Simulation summary

Measurements on Cr2O3 (R-3c) find a band gap of 3.35 eV. vdW-DF2 gives Cr2O3 [R-3c] a theoretical band gap of 1.70 eV.
HSE06 predicts that Re₂O₇ [No. 19] (remark: it relaxed far from the starting structure) has a theoretical band gap of 4.39 eV.
Measurements on B6P (R-3m) find a band gap of 3.35 eV. HISS predicts that B₆P [No. 166] (r2SCAN-optimized structure) has a theoretical band gap of 3.50 eV.
r2SCAN gives Nd₂Zr₂O₇ [No. 227] (remark: 4f levels left out) a theoretical band gap of 4.10 eV.
In experiments on Ba2GdInSe5 (Cmc21), the band gap is 2.24 eV (diffuse reflectance). r2SCAN+D4 predicts that Ba₂GdInSe₅ [No. 36] has a theoretical band gap of 1.60 eV.
Experiment gives Sr2YNbO6 (P21/c) a band gap of 3.9 eV (powder, diffuse reflectance). LDA gives monoclinic double perovskite Sr₂YNbO₆ a theoretical band gap of 3.41 eV.
In the lab, ZnTa2O6 (Pbcn) shows a band gap of 4.36 eV. RPBE predicts that trirutile ZnTa₂O₆ has a theoretical band gap of 2.91 eV.
r2SCANh gives calcite-type ZnCO₃ a theoretical band gap of 5.49 eV.
PBE0 gives rock-salt MgS [No. 225] a theoretical band gap of 4.54 eV.
DD-RSH-CAM with spin-orbit coupling predicts that Rb₂In₂(Te₄O₁₀)(TeO₃)₂ [No. 2] (r2SCAN-optimized structure) has a theoretical band gap of 5.72 eV.
HSE06 predicts that scheelite ZrGeO₄ has a theoretical band gap of 5.83 eV.
HSE06 gives corundum-type Mg₄Ta₂O₉ (r2SCAN-optimized structure) a theoretical band gap of 5.96 eV.
In the lab, RbCu2VS4 (Ama2) shows a band gap of 1.45 eV (optical measurement). an optimally tuned hybrid with spin-orbit coupling gives RbCu₂VS₄ [No. 40] (r2SCAN-optimized structure) a theoretical band gap of 2.52 eV.
PBE0 predicts that BSb [F-43m] (on the r2SCAN structure) has a theoretical band gap of 1.88 eV.
G0W0@HSE06 predicts that layered LiCoO2 [R-3m] (on the r2SCAN+U structure) has a theoretical band gap of 4.41 eV.
HSE06+D3 predicts that Mn₃Ta₂O₈ [No. 88] (remark: D3 may have made this false) has a theoretical band gap of 3.83 eV.
revPBE predicts that RhSi [P21/c] has a theoretical band gap of 0.00 eV.
When In4Se3 (Pnnm) is measured, the band gap is 0.64 eV (orthorhombic, direct). BLYP predicts that In₄Se₃ [No. 58] (remark: it relaxed far from the starting structure) has a theoretical band gap of 0.39 eV.
HSE06+D3 predicts that tremolite Ca₂Mg₅Si₈O₂₂(OH)₂ has a theoretical band gap of 7.00 eV.
As measured, AlN (P63mc) has a band gap of 6.2 eV (wurtzite, 300 K, direct). DD-r2SCANH predicts that 2H-AlN (r2SCAN-optimized structure) has a theoretical band gap of 6.65 eV.
Measurements on Sr4V2O4(Se2O5)(SeO3)4 (Fdd2) find a band gap of 2.66 eV (powder, UV-vis diffuse reflectance). CAM-B3LYP gives Sr₄V₂O₄(Se₂O₅)(SeO₃)₄ [No. 43] (r2SCAN-optimized structure) a theoretical band gap of 7.30 eV.
As measured, KInSe2 (C2/c) has an optical gap of 2.71 eV (at an unstated temperature, from a Tauc plot of absorption, on a film). SCAN gives KInSe₂ [No. 15] a theoretical band gap of 2.00 eV.
In experiments on CsHoZnTe3 (Cmcm), the band gap is 2.12 eV (approximate value). r2SCANh predicts that CsHoZnTe₃ [No. 63] (remark: 4f levels left out) has a theoretical band gap of 2.28 eV.
Measurements on Bi12GeO20 (I23) find an optical gap of 3.0 eV (absorption edge, approximate). rev-vdW-DF2 gives sillenite-type Bi₁₂GeO₂₀ a theoretical band gap of 2.38 eV.